Relaxed structures from a DFT study of Pt on Zr's site in Pb2ZrTiO6 (R3m)

They can include metastable forms and reference structures, such as a clean host or a free molecule. Learned potentials proposed many of the starting structures, and made any amorphous part.

A periodic cell (O36Pb12PtTi6Zr5), relaxed in HSE06 with forces of up to 0.13 eV/Å left:
60
Lattice="5.7339 -6.621 -4.7477 -2.867 8.2762 -4.7477 5.7339 6.621 4.7477" pbc="T T T"
O 4.335 2.467 -7.755
Ti 2.783 1.619 -6.189
O 4.3 0.864 -5.343
O 2.895 3.307 -5.304
O 7.123 5.748 -5.306
O 1.444 5.839 -5.294
O 4.331 5.764 -5.316
O 5.69 -1.708 -5.249
Pb 5.724 3.352 -4.783
Pb 2.939 -1.671 -4.747
Zr 5.788 0.011 -3.885
Zr 2.826 4.959 -3.866
Zr 8.617 5.022 -3.901
O 1.407 9.099 -3.007
O 7.247 -0.931 -2.855
O 4.197 -0.753 -2.893
O 5.71 1.779 -2.871
O 1.317 4.091 -2.857
O 7.096 4.117 -2.852
O 4.416 4.196 -2.861
O 8.592 6.748 -2.862
O 2.893 6.752 -2.884
O 4.171 9.118 -2.842
O 7.296 9.109 -2.847
Pb 5.986 -3.422 -2.468
Pb 2.859 1.388 -2.542
Pb 5.69 6.385 -2.467
Pb -0.011 6.991 -2.512
Pb 2.557 11.381 -2.504
Pb 8.681 1.888 -2.429
Ti 2.87 -1.75 -1.481
Ti 5.73 3.255 -1.487
Ti 0.034 3.356 -1.465
Ti 8.592 -1.552 -1.422
Ti 2.951 8.23 -1.447
O 2.87 0.026 -0.586
O 7.17 2.503 -0.562
O 10.023 2.466 -0.565
O 5.726 4.969 -0.569
O 1.429 7.466 -0.604
O 2.817 9.908 -0.572
O 8.587 -0.039 -0.468
O 1.404 2.478 -0.523
O 4.322 2.499 -0.521
O 4.282 7.462 -0.518
O 7.205 7.465 -0.493
O 4.362 12.406 -0.502
Pb 5.672 -0.001 -0.007
Pb 0.055 0.097 0
Pb 2.862 4.856 0.024
Pb 5.724 9.902 0.048
Pt 2.867 1.656 0.634
Zr 8.602 1.665 0.941
Zr 5.711 6.548 0.93
O 2.871 3.27 1.769
O 8.64 3.451 1.89
O 4.2 5.666 1.91
O 7.277 5.801 1.905
O 5.726 8.333 1.876
O 4.307 10.614 1.893

A periodic cell (O36Pb12PtTi6Zr5, charge -1, net moment 1 μB), relaxed in HSE06 with forces of up to 0.12 eV/Å left:
60
Lattice="5.7339 -6.621 -4.7477 -2.867 8.2762 -4.7477 5.7339 6.621 4.7477" pbc="T T T"
O 3.96 2.502 -7.528
Ti 2.92 1.648 -6.194
O 5.695 -1.679 -5.32
O 4.246 0.831 -5.254
O 4.315 5.716 -5.329
O 7.126 5.742 -5.323
O 1.427 5.818 -5.29
O 2.722 3.28 -5.226
Pb 0.156 3.272 -4.752
Pb 5.837 3.297 -4.802
Pb 5.713 -6.514 -4.688
Pb 2.902 -1.611 -4.723
Zr 5.798 -0.028 -3.885
Zr 2.926 4.964 -3.867
Zr 8.662 4.991 -3.921
O 1.436 9.124 -2.966
O 7.252 -0.993 -2.877
O 4.218 -0.779 -2.859
O 5.796 1.728 -2.934
O 7.119 4.046 -2.927
O 4.403 4.091 -2.866
O 1.294 4.189 -2.857
O 2.751 6.731 -2.87
O 4.138 9.071 -2.863
O 8.491 6.678 -2.837
O 7.074 8.965 -2.844
Pb 8.633 1.89 -2.46
Pb 0.219 6.599 -2.479
Pb 5.941 6.734 -2.46
Pb 5.942 -3.4 -2.45
Pb 3.037 1.484 -2.449
Ti 2.858 -1.738 -1.464
Ti 0.027 3.28 -1.474
Ti 5.772 3.376 -1.534
Ti 2.946 8.229 -1.473
Ti 8.599 -1.582 -1.444
O 4.468 2.425 -0.67
O 2.887 -0.016 -0.552
O 7.247 2.52 -0.616
O 1.421 7.421 -0.609
O 2.76 9.891 -0.582
O 8.583 -0.067 -0.505
O 10.074 2.408 -0.534
O 1.386 2.497 -0.501
O 5.757 4.949 -0.543
O 7.121 7.427 -0.546
O 4.266 7.469 -0.527
O 4.369 12.398 -0.48
Pb 5.558 0.072 -0.038
Pb 2.898 4.826 0.035
Pt 2.799 1.609 0.703
Zr 8.526 1.698 0.897
Zr 5.749 6.581 0.926
O 2.896 3.28 1.804
O 8.642 3.433 1.894
O 4.21 5.672 1.892
O 7.278 5.776 1.901
O 5.784 8.365 1.883
O 4.286 10.598 1.923
Pb 5.358 3.088 2.204

A periodic cell (O36Pb12PtTi6Zr5, charge -2), relaxed in HSE06 with forces of up to 0.15 eV/Å left:
60
Lattice="5.7339 -6.621 -4.7477 -2.867 8.2762 -4.7477 5.7339 6.621 4.7477" pbc="T T T"
O 2.997 0.226 -7.585
Pb 2.941 4.792 -7.238
O 4.243 2.961 -7.067
Ti 2.823 1.629 -6.268
O 5.696 -1.678 -5.282
O 4.305 0.972 -5.264
O 4.301 5.809 -5.266
Pb 5.706 3.031 -5.246
O 2.625 3.374 -5.2
O -1.361 5.994 -5.19
O 1.419 5.963 -5.186
O 7.152 6.009 -5.131
Pb 3.067 -1.862 -4.908
Pb 0.113 3.182 -4.802
Zr 8.578 4.889 -4.012
Pt -0.454 9.291 -4.001
Zr 5.828 -0.072 -3.923
Zr 2.844 4.929 -3.859
O 4.233 -0.828 -2.976
O 1.281 8.992 -2.951
O 7.298 9.163 -2.881
O 5.69 1.753 -2.803
O 4.421 4.255 -2.845
O 2.89 6.73 -2.789
O 4.115 9.16 -2.803
O 7.261 -0.755 -2.748
O 1.352 4.121 -2.736
O 7.127 4.308 -2.742
Pb 3.156 1.539 -2.552
Pb 5.715 6.259 -2.586
Pb -0.162 6.355 -2.623
Pb 8.753 1.395 -2.533
Ti 2.824 -1.728 -1.595
Ti 5.85 3.23 -1.593
Ti 8.541 -1.689 -1.49
Ti 0.039 3.192 -1.469
Ti 2.916 8.137 -1.49
O 3.266 0.14 -0.835
O 9.933 2.622 -0.564
O 4.389 2.732 -0.602
O 2.718 9.996 -0.62
O 8.645 0.114 -0.532
O 7.147 2.604 -0.458
O 5.661 5.075 -0.534
O 1.416 7.56 -0.504
O 4.243 7.558 -0.465
O 7.16 7.574 -0.514
O 1.185 2.245 -0.443
Pb 5.487 -0.164 -0.13
Pb 3.088 4.587 -0.092
Zr 8.533 1.6 0.894
Zr 5.822 6.563 0.87
Pb 5.305 2.808 1.905
O 8.649 3.444 1.923
O 5.652 8.445 1.856
O 4.38 10.863 1.865
O 3.017 3.615 2.011
O 7.272 5.852 1.992
O 4.248 5.971 1.967
Pb 5.556 6.402 4.549

A periodic cell (O36Pb12PtTi6Zr5, charge -3, net moment 1 μB), relaxed in HSE06 with forces of up to 0.12 eV/Å left:
60
Lattice="5.7339 -6.621 -4.7477 -2.867 8.2762 -4.7477 5.7339 6.621 4.7477" pbc="T T T"
O 3.753 2.751 -7.562
Ti 2.85 1.669 -6.181
O 4.32 5.623 -5.362
O 1.442 5.721 -5.387
O 5.686 -1.689 -5.337
O 4.26 0.827 -5.289
O 7.121 5.663 -5.277
O 2.699 3.213 -5.151
Pb 2.868 -1.539 -4.767
Pb 0.101 3.318 -4.799
Pb 5.804 3.427 -4.819
Zr 5.806 0.009 -3.917
Zr 2.897 5.001 -3.884
Zr 8.634 5.077 -3.916
O 7.224 -1.028 -2.864
O 4.272 -0.898 -2.947
O 5.866 1.703 -2.892
O 1.266 4.199 -2.911
O 8.69 6.741 -2.876
O 2.69 6.751 -2.937
O 7.093 8.91 -2.854
O 1.974 9.343 -2.904
O 7.202 4.062 -2.792
O 4.381 4.151 -2.818
O 4.385 8.931 -2.752
Pt -0.007 9.426 -2.82
Pb 8.521 1.944 -2.569
Pb 5.757 -3.192 -2.488
Pb 0.162 6.647 -2.472
Pb 5.778 6.912 -2.531
Pb 2.842 1.56 -2.284
Ti -0.063 3.346 -1.558
Ti 2.844 -1.75 -1.541
Ti 8.581 -1.599 -1.517
Ti 5.752 3.395 -1.534
Ti 2.941 8.288 -1.481
O 2.955 -0.128 -0.697
O 1.369 2.524 -0.707
O 4.395 2.452 -0.713
O 7.162 2.42 -0.569
O 10.081 2.367 -0.57
O 1.43 7.405 -0.627
O 4.315 7.377 -0.58
O 7.137 7.353 -0.6
O 8.552 -0.13 -0.496
O 4.373 12.333 -0.534
O 5.724 4.853 -0.435
O 2.831 9.792 -0.414
Pb 5.406 0.248 -0.172
Pb 2.837 4.372 -0.076
Pb 0.159 0.32 -0.021
Zr 8.552 1.65 0.828
Zr 5.66 6.585 0.871
O 8.648 3.395 1.8
O 7.268 5.749 1.84
O 5.756 8.361 1.805
O 3.059 3.324 1.876
O 4.291 10.605 1.884
O 4.255 5.695 1.995
Pb 5.463 3.331 2.172

A periodic cell (O36Pb12PtTi6Zr5, charge -4), relaxed in HSE06 with forces of up to 0.13 eV/Å left:
60
Lattice="5.7339 -6.621 -4.7477 -2.867 8.2762 -4.7477 5.7339 6.621 4.7477" pbc="T T T"
O 3.012 0.132 -7.654
O 3.437 2.856 -7.656
Ti 2.802 1.712 -6.252
O 1.48 5.774 -5.373
O 4.243 0.727 -5.296
O 4.342 5.665 -5.317
O 5.699 -1.778 -5.211
O 7.133 5.793 -5.247
O 2.705 3.156 -5.114
Pb 2.967 -1.486 -4.822
Pb 0.071 3.252 -4.822
Pb 5.731 3.429 -4.816
Zr 5.839 0.058 -3.916
Zr 2.841 5.019 -3.872
Zr 8.621 5.013 -3.912
O 3.054 -3.237 -2.932
O 4.284 -0.857 -2.947
O 5.798 1.781 -2.887
O 1.29 4.136 -2.888
O 4.304 4.109 -2.857
O 2.819 6.773 -2.888
O 1.664 9.234 -2.863
O 7.198 -0.885 -2.803
O 7.075 4.265 -2.787
O 4.138 9.168 -2.844
Pt -0.321 9.388 -2.806
Pb 5.712 -3.034 -2.553
O 6.856 8.845 -2.603
Pb -0.173 6.748 -2.515
Pb 5.788 6.711 -2.482
Pb 8.805 1.514 -2.435
Pb 2.959 1.665 -2.341
Ti 2.828 -1.768 -1.57
Ti -0.022 3.384 -1.565
Ti 8.604 -1.662 -1.487
Ti 5.852 3.341 -1.534
Ti 2.889 8.24 -1.514
O 2.937 -0.119 -0.75
O 1.407 2.484 -0.75
O 4.388 2.487 -0.676
O 10.133 2.281 -0.586
O 7.191 7.228 -0.591
O 1.435 7.466 -0.597
O 4.341 7.518 -0.608
O 8.526 -0.006 -0.522
O 7.176 2.539 -0.544
O 5.572 4.909 -0.495
O 2.773 9.935 -0.526
O 4.399 12.34 -0.528
Pb 0.377 0.341 -0.218
Pb 5.319 0.222 -0.102
Pb 2.942 4.391 -0.112
Zr 8.559 1.597 0.875
Zr 5.729 6.53 0.852
O 7.257 5.66 1.836
O 5.743 8.349 1.76
O 3.08 3.573 1.926
O 4.289 10.624 1.92
O 4.213 5.955 2.015
Pb 5.462 3.074 2.2

A periodic cell (O36Pb12PtTi6Zr5, charge +1, net moment 1 μB), relaxed in HSE06 with forces of up to 0.22 eV/Å left:
60
Lattice="5.7339 -6.621 -4.7477 -2.867 8.2762 -4.7477 5.7339 6.621 4.7477" pbc="T T T"
O 4.354 2.507 -7.809
Ti 2.757 1.608 -6.181
O 4.304 0.89 -5.356
O 5.694 -1.65 -5.329
O 2.893 3.314 -5.317
O 4.324 5.786 -5.312
O 7.134 5.772 -5.299
O 1.458 5.85 -5.319
Pb 5.685 3.306 -4.812
Pb 2.926 -1.678 -4.737
Zr 5.791 0.01 -3.869
Zr 2.825 4.955 -3.869
Zr 8.592 4.996 -3.894
O 1.394 9.156 -3.061
O 7.244 -0.935 -2.856
O 4.203 -0.77 -2.907
O 5.7 1.781 -2.869
O 1.297 4.11 -2.867
O 4.4 4.193 -2.859
O 2.856 6.757 -2.883
O 8.608 6.751 -2.866
O 7.302 9.097 -2.851
O 7.078 4.121 -2.824
O 4.16 9.1 -2.833
Pb 2.89 1.42 -2.538
Pb 5.671 6.378 -2.47
Pb 2.571 11.413 -2.496
Pb 5.897 -3.375 -2.444
Pb 8.694 1.836 -2.414
Pb -0.014 6.787 -2.429
Ti 2.846 -1.745 -1.477
Ti 0.01 3.344 -1.483
Ti 5.757 3.274 -1.495
Ti 8.588 -1.557 -1.423
Ti 2.961 8.225 -1.437
O 2.882 0.045 -0.593
O 5.71 4.966 -0.56
O 1.413 7.487 -0.615
O 2.815 9.913 -0.568
O 8.599 -0.017 -0.49
O 1.448 2.501 -0.524
O 4.267 2.506 -0.527
O 7.154 2.504 -0.548
O 10.034 2.491 -0.547
O 4.276 7.457 -0.505
O 7.192 7.46 -0.483
O 4.363 12.415 -0.481
Pb 0.019 0.036 -0.005
Pb 5.667 -0.045 -0.036
Pb 2.878 4.842 0.008
Pb 5.709 9.903 0.037
Pt 2.861 1.658 0.641
Zr 5.716 6.55 0.942
Zr 8.585 1.652 0.954
O 2.894 3.27 1.763
O 8.633 3.438 1.907
O 4.2 5.667 1.912
O 7.266 5.782 1.92
O 5.708 8.341 1.896
O 4.31 10.626 1.903

A periodic cell (O36Pb12PtTi6Zr5, charge +4, net moment 2 μB), relaxed in HSE06 with forces of up to 0.13 eV/Å left:
60
Lattice="5.7339 -6.621 -4.7477 -2.867 8.2762 -4.7477 5.7339 6.621 4.7477" pbc="T T T"
O 4.427 2.1 -7.887
O 1.802 3.065 -7.638
Pb 2.887 4.928 -7.016
Ti 2.867 1.56 -6.159
O 5.931 -1.713 -5.376
O 3.13 3.348 -5.383
O 4.147 5.94 -5.43
O 4.211 0.709 -5.258
O 1.361 5.572 -5.347
O 6.994 5.601 -5.289
Pb 5.701 -6.472 -4.774
Pb 3.004 -1.707 -4.796
Pb 5.725 3.299 -4.834
Zr 8.537 5.011 -3.886
Zr 5.912 -0.027 -3.848
Zr 2.852 4.971 -3.825
O 7.864 -3.48 -3.062
O 1.312 9.368 -2.986
O 4.712 -1.507 -2.929
O 1.431 3.906 -2.883
O 4.447 4.205 -2.865
O 2.696 6.771 -2.874
O 8.322 6.815 -2.862
O 1.752 -0.678 -2.824
O 7.485 -0.702 -2.83
O 5.589 1.649 -2.771
O 7.137 4.006 -2.77
O 4.221 9.021 -2.785
Pb 2.903 1.672 -2.533
Pb 8.66 1.827 -2.513
Pb 0.094 6.712 -2.469
Pb 2.765 11.421 -2.484
Pb 5.755 6.444 -2.425
Ti -0.092 3.386 -1.577
Ti 2.763 -1.776 -1.489
Ti 5.754 3.294 -1.472
Ti 8.636 -1.501 -1.417
Ti 3.002 8.197 -1.389
O 3.249 0.059 -0.612
O 1.363 2.092 -0.633
O 9.936 2.654 -0.577
O 1.384 7.54 -0.576
O 7.061 2.401 -0.485
O 4.133 2.679 -0.462
O 5.833 4.962 -0.544
O 4.239 7.331 -0.464
O 7.139 7.617 -0.516
O 2.925 9.899 -0.507
O 4.251 12.611 -0.465
O 8.786 -0.035 -0.384
Pb 5.655 0.003 -0.08
Pb 2.919 4.832 -0.039
Pb 5.745 9.869 -0.036
Pt 2.762 1.584 0.632
Zr 8.523 1.717 0.919
Zr 5.778 6.534 0.976
O 5.529 8.308 1.878
O 4.391 10.803 1.902
O 8.297 3.437 1.954
O 4.345 5.443 1.951

A periodic cell (O36Pb12PtTi6Zr5, charge +5, net moment 1 μB), relaxed in DD-RSH-CAM with forces of up to 0.18 eV/Å left:
60
Lattice="5.7339 -6.621 -4.7477 -2.867 8.2762 -4.7477 5.7339 6.621 4.7477" pbc="T T T"
O 4.306 2.056 -7.863
O 1.751 3.085 -7.67
Pb 2.822 4.952 -7.003
Ti 2.923 1.556 -6.159
O 6.006 -1.735 -5.378
O 3.15 3.368 -5.416
O 1.422 5.615 -5.362
O 4.169 5.993 -5.426
O 4.256 0.733 -5.253
O 6.992 5.599 -5.303
Pb 5.727 3.339 -4.909
Pb 3.041 -1.711 -4.759
Pb 5.582 -6.371 -4.653
Zr 8.626 5.035 -3.906
Zr 5.911 0.042 -3.845
Zr 2.893 4.923 -3.798
O 7.751 -3.486 -3.058
O 4.733 -1.437 -2.928
O 7.516 -0.726 -2.886
O 1.47 3.857 -2.885
O 4.525 4.201 -2.911
O 2.699 6.747 -2.894
O 8.298 6.812 -2.868
O 1.196 9.413 -2.858
O 1.732 -0.686 -2.81
O 5.649 1.695 -2.759
O 7.206 4.015 -2.79
O 4.167 9.044 -2.787
Pb 2.773 1.597 -2.513
Pb 8.765 1.809 -2.541
Pb 0.137 6.649 -2.454
Pb 2.807 11.444 -2.456
Pb 5.774 6.513 -2.409
Ti -0.073 3.374 -1.568
Ti 5.941 3.377 -1.633
Ti 2.761 -1.715 -1.451
Ti 8.658 -1.509 -1.386
Ti 3.013 8.2 -1.389
O 1.226 1.984 -0.646
O 9.942 2.658 -0.613
O 5.86 4.974 -0.588
O 1.403 7.53 -0.592
O 3.196 -0.032 -0.543
O 7.081 2.456 -0.5
O 4.251 7.324 -0.48
O 7.183 7.632 -0.511
O 2.932 9.894 -0.494
O 4.252 12.565 -0.494
O 8.866 -0.018 -0.386
O 3.924 2.689 -0.357
Pb 5.641 -0.186 -0.143
Pb 5.781 9.819 -0.037
Pb 2.825 4.804 0.112
Pt 2.637 1.567 0.67
Zr 8.44 1.757 0.909
Zr 5.773 6.492 0.936
O 5.545 8.294 1.827
O 8.351 3.469 1.929
O 4.327 5.437 1.927
O 4.429 10.804 1.892

A periodic cell (O36Pb12PtTi6Zr5, charge +4), relaxed in DD-RSH-CAM with forces of up to 0.19 eV/Å left:
60
Lattice="5.7339 -6.621 -4.7477 -2.867 8.2762 -4.7477 5.7339 6.621 4.7477" pbc="T T T"
O 4.359 2.096 -7.908
O 1.777 3.155 -7.623
Pb 2.95 5.028 -6.966
Ti 2.883 1.59 -6.115
O 5.938 -1.734 -5.38
O 3.121 3.334 -5.376
O 1.439 5.593 -5.366
O 7.034 5.567 -5.359
O 4.285 5.893 -5.402
O 4.225 0.721 -5.29
Pb 5.718 3.32 -4.824
Pb 3.05 -1.674 -4.744
Pb 5.536 -6.233 -4.488
Zr 8.545 5.03 -3.948
Zr 5.972 -0.009 -3.816
Zr 2.842 4.947 -3.805
O 7.85 -3.487 -3.1
O 4.744 -1.466 -2.966
O 8.252 6.967 -3.023
O 1.392 9.281 -3.013
O 1.433 3.863 -2.86
O 4.448 4.189 -2.866
O 1.738 -0.682 -2.82
O 7.5 -0.691 -2.751
O 5.628 1.687 -2.807
O 7.139 4.09 -2.804
O 2.742 6.723 -2.842
O 4.235 9.044 -2.774
Pb 2.838 1.584 -2.503
Pb 8.643 1.931 -2.528
Pb 0.14 6.799 -2.463
Pb 2.622 11.248 -2.549
Pb 5.721 6.406 -2.416
Ti -0.126 3.42 -1.612
Ti 5.689 3.279 -1.484
Ti 2.742 -1.746 -1.446
Ti 8.729 -1.497 -1.408
Ti 3.005 8.186 -1.405
O 3.222 -0.04 -0.603
O 1.143 1.853 -0.622
O 9.925 2.647 -0.6
O 5.767 4.943 -0.554
O 1.422 7.512 -0.565
O 7.066 2.415 -0.514
O 4.138 2.625 -0.524
O 4.26 7.346 -0.492
O 7.169 7.586 -0.514
O 2.937 9.896 -0.499
O 4.284 12.612 -0.43
O 9.201 -0.021 -0.34
Pb 5.545 0.025 -0.036
Pb 2.911 4.796 -0.01
Pb 5.732 9.803 -0.039
Pt 2.712 1.539 0.603
Zr 8.444 1.812 0.924
Zr 5.759 6.497 0.968
O 5.51 8.294 1.817
O 8.339 3.473 1.931
O 4.311 5.43 1.931
O 4.368 10.788 1.895

A periodic cell (O36Pb12PtTi6Zr5, charge +3, net moment 3 μB), relaxed in DD-RSH-CAM with forces of up to 0.14 eV/Å left:
60
Lattice="5.7339 -6.621 -4.7477 -2.867 8.2762 -4.7477 5.7339 6.621 4.7477" pbc="T T T"
O 4.436 2.279 -7.813
O 1.625 2.57 -7.624
Ti 2.783 1.629 -6.146
O 5.776 -1.728 -5.284
O 4.265 0.814 -5.343
O 2.939 3.313 -5.308
O 7.104 5.745 -5.322
O 1.47 5.774 -5.347
O 4.272 5.935 -5.312
Pb 3.008 8.078 -4.855
Pb 2.913 -1.65 -4.729
Pb 5.737 3.322 -4.74
Pb 5.781 -6.413 -4.612
Zr 5.778 0.016 -3.869
Zr 8.585 5.027 -3.915
Zr 2.826 4.929 -3.822
O 1.373 9.252 -2.958
O 4.255 -0.887 -2.894
O 7.287 -0.873 -2.867
O 5.706 1.776 -2.866
O 7.128 4.111 -2.863
O 4.44 4.204 -2.871
O 2.799 6.772 -2.893
O 8.536 6.8 -2.916
O 1.381 3.985 -2.824
O 4.18 9.074 -2.84
Pb 2.834 1.521 -2.521
Pb 5.75 -3.262 -2.354
Pb 8.545 1.868 -2.422
Pb 5.759 6.355 -2.446
Pb -0.041 6.806 -2.448
Ti -0.128 3.398 -1.551
Ti 2.88 -1.669 -1.484
Ti 8.646 -1.507 -1.416
Ti 5.685 3.253 -1.438
Ti 2.988 8.218 -1.434
O 3.018 0.01 -0.578
O 1.374 2.136 -0.564
O 4.219 2.55 -0.564
O 9.999 2.527 -0.566
O 5.748 4.95 -0.561
O 1.42 7.494 -0.614
O 2.903 9.918 -0.572
O 4.331 12.463 -0.552
O 8.644 0.018 -0.498
O 7.13 2.476 -0.548
O 4.246 7.376 -0.503
O 7.175 7.505 -0.487
Pb 2.856 5.027 -0.055
Pb 5.729 9.857 0.03
Pt 2.857 1.598 0.618
Zr 8.576 1.68 0.933
Zr 5.707 6.558 0.95
O 2.665 3.167 1.708
O 8.547 3.438 1.905
O 4.203 5.554 1.874
O 7.284 5.809 1.926
O 5.647 8.339 1.853
O 4.365 10.717 1.912
Pb 5.845 3.279 2.345

A periodic cell (O36Pb12PtTi6Zr5, charge +2, net moment 2 μB), relaxed in DD-RSH-CAM with forces of up to 0.10 eV/Å left:
60
Lattice="5.7339 -6.621 -4.7477 -2.867 8.2762 -4.7477 5.7339 6.621 4.7477" pbc="T T T"
O 4.356 2.384 -7.822
Pb 2.888 4.925 -7.106
Ti 2.765 1.617 -6.182
O 4.311 5.821 -5.352
O 5.771 -1.681 -5.306
O 4.307 0.845 -5.336
O 2.901 3.311 -5.319
O 1.459 5.812 -5.339
O 7.116 5.761 -5.293
Pb 5.763 3.336 -4.777
Pb 2.959 8.192 -4.807
Pb 0.019 3.269 -4.681
Zr 8.621 5.013 -3.881
Zr 5.733 0.026 -3.844
Zr 2.863 4.965 -3.842
O 1.345 9.144 -3.034
O 4.212 -0.872 -2.88
O 7.263 -0.908 -2.886
O 5.775 1.778 -2.864
O 1.388 4.039 -2.866
O 7.137 4.117 -2.858
O 4.443 4.19 -2.87
O 2.875 6.778 -2.895
O 8.613 6.739 -2.833
O 4.136 9.128 -2.847
O 7.308 9.108 -2.839
Pb 2.697 1.61 -2.515
Pb 8.532 1.89 -2.402
Pb 5.787 6.355 -2.441
Pb -0.12 6.8 -2.404
Pb 3.005 11.572 -2.359
Ti 2.911 -1.658 -1.5
Ti 5.68 3.252 -1.461
Ti -0.048 3.358 -1.479
Ti 8.626 -1.529 -1.411
Ti 2.988 8.215 -1.425
O 2.889 0.026 -0.595
O 1.441 2.385 -0.592
O 4.273 2.499 -0.581
O 7.154 2.499 -0.556
O 5.755 4.959 -0.569
O 1.447 7.464 -0.605
O 2.865 9.906 -0.562
O 4.324 12.422 -0.57
O 8.56 -0.006 -0.486
O 10.036 2.507 -0.542
O 4.265 7.403 -0.497
O 7.199 7.463 -0.488
Pb 2.759 5.039 -0.055
Pb 0.061 0.106 0.003
Pb 8.594 4.954 0.017
Pt 2.854 1.624 0.607
Zr 8.609 1.647 0.949
Zr 5.68 6.543 0.941
O 2.766 3.177 1.704
O 8.566 3.418 1.904
O 4.182 5.579 1.89
O 7.248 5.748 1.899
O 5.758 8.327 1.871
O 4.384 10.678 1.909

A periodic cell (O36Pb12PtTi6Zr5, charge +1, net moment 1 μB), relaxed in DD-RSH-CAM with forces of up to 0.16 eV/Å left:
60
Lattice="5.7339 -6.621 -4.7477 -2.867 8.2762 -4.7477 5.7339 6.621 4.7477" pbc="T T T"
O 4.287 2.556 -7.799
Pb 3.142 4.761 -7.234
Ti 2.746 1.586 -6.185
O 5.72 -1.647 -5.338
O 4.309 0.873 -5.35
O 2.916 3.306 -5.328
O 4.3 5.847 -5.323
O 7.124 5.762 -5.305
O 1.41 5.851 -5.262
Pb 5.687 3.272 -4.786
Pb 2.916 8.108 -4.81
Pb 2.951 -1.691 -4.698
Zr 5.838 -0.012 -3.873
Zr 2.796 4.929 -3.878
Zr 8.581 4.984 -3.879
O 1.34 9.147 -3.065
O 7.297 -0.906 -2.859
O 4.22 -0.753 -2.915
O 5.688 1.772 -2.883
O 1.299 4.061 -2.866
O 4.409 4.208 -2.903
O 2.878 6.741 -2.886
O 8.635 6.743 -2.854
O 7.077 4.127 -2.829
O 4.138 9.077 -2.849
O 7.289 9.081 -2.821
Pb 3.011 1.396 -2.528
Pb 5.642 6.284 -2.488
Pb 8.753 1.841 -2.385
Pb -0.093 6.716 -2.389
Ti 2.848 -1.759 -1.464
Ti 5.773 3.234 -1.469
Ti 0.047 3.32 -1.469
Ti 8.589 -1.535 -1.433
Ti 2.988 8.211 -1.426
O 2.825 0.027 -0.62
O 4.274 2.501 -0.596
O 5.688 4.944 -0.563
O 1.406 7.504 -0.641
O 2.839 9.904 -0.568
O 8.575 -0.013 -0.491
O 1.419 2.51 -0.508
O 7.155 2.495 -0.54
O 10.033 2.498 -0.538
O 4.274 7.44 -0.486
O 7.207 7.46 -0.452
O 4.316 12.41 -0.525
Pb 0.08 0.054 0.019
Pb 2.939 4.819 0.01
Pb 5.687 9.877 0.055
Pt 2.857 1.651 0.613
Zr 5.742 6.552 0.941
Zr 8.59 1.637 0.982
O 2.886 3.263 1.74
O 8.632 3.419 1.917
O 4.237 5.634 1.923
O 7.268 5.738 1.894
O 5.658 8.331 1.907
O 4.316 10.644 1.887
Pb 5.49 3.266 2.338

A periodic cell (O36Pb12PtTi6Zr5), relaxed in DD-RSH-CAM with forces of up to 0.16 eV/Å left:
60
Lattice="5.7339 -6.621 -4.7477 -2.867 8.2762 -4.7477 5.7339 6.621 4.7477" pbc="T T T"
O 4.338 2.467 -7.77
Pb 3.132 4.853 -7.192
Ti 2.766 1.61 -6.179
O 5.708 -1.709 -5.255
O 4.3 0.875 -5.349
O 2.896 3.303 -5.313
O 1.435 5.836 -5.295
O 4.332 5.77 -5.324
O 7.119 5.753 -5.315
Pb 5.723 3.359 -4.754
Pb 2.947 -1.674 -4.724
Pb 2.8 8.276 -4.742
Zr 5.798 0.005 -3.878
Zr 2.814 4.96 -3.86
Zr 8.619 5.033 -3.903
O 1.408 9.103 -3.022
O 7.258 -0.93 -2.859
O 4.202 -0.756 -2.914
O 5.718 1.78 -2.878
O 1.31 4.083 -2.867
O 7.103 4.123 -2.865
O 4.416 4.201 -2.874
O 2.886 6.753 -2.882
O 8.594 6.755 -2.867
O 4.17 9.103 -2.846
O 7.299 9.105 -2.847
Pb 2.864 1.388 -2.517
Pb -0.017 7.012 -2.495
Pb 2.537 11.372 -2.481
Pb 8.686 1.892 -2.404
Pb 5.687 6.376 -2.442
Ti 2.867 -1.765 -1.485
Ti 5.736 3.257 -1.494
Ti 0.029 3.365 -1.469
Ti 8.592 -1.534 -1.412
Ti 2.964 8.222 -1.435
O 2.874 0.019 -0.609
O 7.169 2.505 -0.568
O 10.02 2.48 -0.565
O 5.721 4.964 -0.573
O 1.426 7.482 -0.61
O 2.822 9.905 -0.583
O 8.596 -0.023 -0.473
O 1.398 2.48 -0.544
O 4.329 2.498 -0.545
O 4.287 7.449 -0.518
O 7.197 7.457 -0.491
O 4.366 12.418 -0.501
Pb 0.061 0.106 0.016
Pb 2.861 4.844 0.039
Pb 5.717 9.9 0.07
Pt 2.866 1.652 0.618
Zr 5.706 6.54 0.945
Zr 8.601 1.658 0.954
O 2.875 3.263 1.752
O 8.634 3.444 1.887
O 4.194 5.66 1.913
O 7.284 5.802 1.892
O 5.712 8.326 1.867
O 4.302 10.616 1.879
